Computed values

SevenNet-0 (machine-learned potential) predicts that cubic NiCu2Al in F-43m has a C11 of 144.2 GPa, a C12 of 151.9 GPa and a C44 of 69.39 GPa.
PBE+D3(BJ) gives ZrTe2 in P-3m1 an average volume per atom of 28.3 Å³ per atom.
DFT (r2SCAN) gives a neutral Ti vacancy (site 2 of 4) in Pb5HfTi4O15 in Cm (25-atom cell) a calculated largest energy gap near the Fermi level of 1.471 eV and a calculated occupied-unoccupied gap of 1.471 eV.
SevenNet-l3i5+D3(BJ) (machine-learned potential) predicts that a gold dopant on a cadmium site (AuCd) in tetragonal ordered Cd0.5Hg0.5S in P-4m2 (1 in 8) has a substitutional energy of 1.99 eV.
DFT (PBE) predicts that a vanadium dopant on a tantalum site (site 3 of 3) in triclinic TaNbO5 in P1 (1 in 6) (remark: doubtful: it includes the strain energy of another functional's geometry) has a substitutional energy of 1.85 eV.
rev-vdW-DF2 predicts that a (010) film of Ta2AsP (about 8 Å thick ({100} on the underlying tetragonal axes), with Sb for the outermost As) has a workfunction of 4.86 eV.
DFT (PBEsol) predicts that a neutral C vacancy (next to 5 Ta and 1 V) in Ta2VC3 in I4/mmm (30-atom cell) has an average outward movement of the atoms coordinating the defect site of 0.074 Å and a max. displacement of host atoms of 0.138 Å.
HSE06@PBE gives the (010) surface plane of monoclinic ordered Ge0.5Si0.5O2 in P21/c (4.4 Å film) an IP of 10.02 eV.
vdW-DF-C09 predicts that the (11-20) surface plane of trigonal ordered Sc0.5Ga0.5N in P3m1 (6.8 Å film) (remark: doubtful: it includes the strain energy of another functional's geometry) has a surface energy σ of 1.67 J m⁻².
DFT-LDA gives a neutral vacancy on the titanium sublattice (VTi) (3-fold site) in rhombohedral Ti8C5 in R-3m (26-atom cell) a N(E) within ~0.4 eV of E_F of 0.631 states/eV per atom.
DFT (PBEsol) predicts that the (11-20) surface plane of trigonal SrMgCuSb2 in P3m1 (6.7 Å film) has a surface energy σ of 0.50 J m⁻².
rSCAN gives a freestanding sheet of rhombohedral bismuth selenide in R-3m (1 layer) an IP of 6.22 eV.
HSE06@PBE predicts that a sheet of In2SeS in P3m1 (4 layers) has a calculated band gap of 1.42 eV.
DFT (PBEsol) predicts that the (10-10) surface plane of wurtzite silicon carbide (8.0 Å film, hydrogen-capped) has a surface energy γ relative to the bulk crystal and gas-phase H2 of 0.009 J m⁻².
DFT (r2SCAN) gives tetragonal SrAuSi3 in I4mm a calculated band gap of 0.00 eV. Experimentally, it has a band gap of 0 eV (a metal, no gap).
DFT (PBE) gives the (001) surface plane of alpha-Bi2Pd (11.2 Å film) a nearest-neighbor distance averaged over all atoms of 2.839 Å, a film thickness (nucleus to nucleus) of 8.889 Å and a minimum nearest-neighbour distance of 2.807 Å.
PET-MAD-S 1.6 (machine-learned potential) predicts that MoGe2 in Pnma has an average volume per atom of 15.6 Å³ per atom. Measurements on it find a volume of 15.65 Å³/atom (diffraction).
SevenNet-0 (machine-learned potential) predicts that the (010) surface plane of wolframite-type indium vanadate (5.7 Å film) has a surface energy σ of 0.23 J m⁻².
DFT (PBEsol) predicts that the (10-10) surface plane of Nb2AlC MAX phase (10.7 Å film) has a nearest-neighbor distance averaged over all atoms of 2.300 Å, a film thickness (nucleus to nucleus) of 9.360 Å and a minimum nearest-neighbour distance of 2.111 Å.
SevenNet-l3i5 (machine-learned potential) predicts that ZnRh2O4 in Fd-3m has an E_f of -0.90 eV/atom.
hybrid DFT (HSE06) predicts that a neutral vacancy on the zinc sublattice (VZn) in trigonal ordered Mg0.5Zn0.5S0.5Se0.5 in P3m1 (36-atom cell) (remark: doubtful) has a net spin magnetic moment per cell of 2 μB and a maximum spin magnetic moment on a single atom of 0.236 μB.
PET-OMat-S (machine-learned potential) gives rhombohedral Co2TiSnO6 in R3 a bulk elastic modulus of 152 GPa.
DFT-LDA predicts that a neutral Ta-on-W antisite in TaWSSe3 in P3m1 (24-atom cell) has a N(E) within ~0.4 eV of E_F of 0.477 states/eV per atom.
PBE+D3(BJ) predicts that a neutral vacancy on the antimony sublattice (VSb) in rhombohedral antimony telluride in R-3m (under +2% of biaxial strain in the (0001) plane, 35-atom cell) has an average outward movement of the atoms coordinating the defect site of 0.002 Å and a max. displacement of host atoms of 0.147 Å.
DFT (PBEsol) predicts that a neutral Al-on-Ni antisite (site 2 of 2) in Ru3IrNi2Al6 in P4mm (24-atom cell, from the pure elements) has a defect formation enthalpy ΔH_f of 1.29 eV.
SevenNet-0 (machine-learned potential) predicts that the (10-10) surface plane of hexagonal ZrRu2 in P63/mmc (13.3 Å film) has a surface energy σ of 2.02 J m⁻².
PET-MAD-S 1.6 (machine-learned potential) gives WC-type niobium nitride an average volume per atom of 11.0 Å³ per atom. In the lab, NbN (P-6m2) shows a volume of 10.44 Å³/atom (diffraction).
DFT-LDA predicts that cobalt on a lattice site (CoFe) in bcc iron in Im-3m (1 in 32) has an a of 2.756 Å, an average distance from the impurity site to the 8 nearest atoms of 2.388 Å and a lattice volume change on a per-atom basis of 0.174 %.
DFT (PBEsol) predicts that rhombohedral RuMo in R-3m has a N(E) within ~0.2 eV of E_F of 1.061 states/eV per atom.
SCAN predicts that a freestanding sheet of ordered GeS0.5Se0.5 (under -1.2% of biaxial strain in its plane) has an EA of 3.36 eV.
DFT (PBE) gives rhombohedral ZrVH4 in R-3m (remark: doubtful) a net spin moment of 0.21 μ_B/atom.
DFT (PBE) predicts that the (010) surface plane of orthorhombic Nb2TiC3 in Immm (8.9 Å film) has a surface energy σ of 1.42 J m⁻².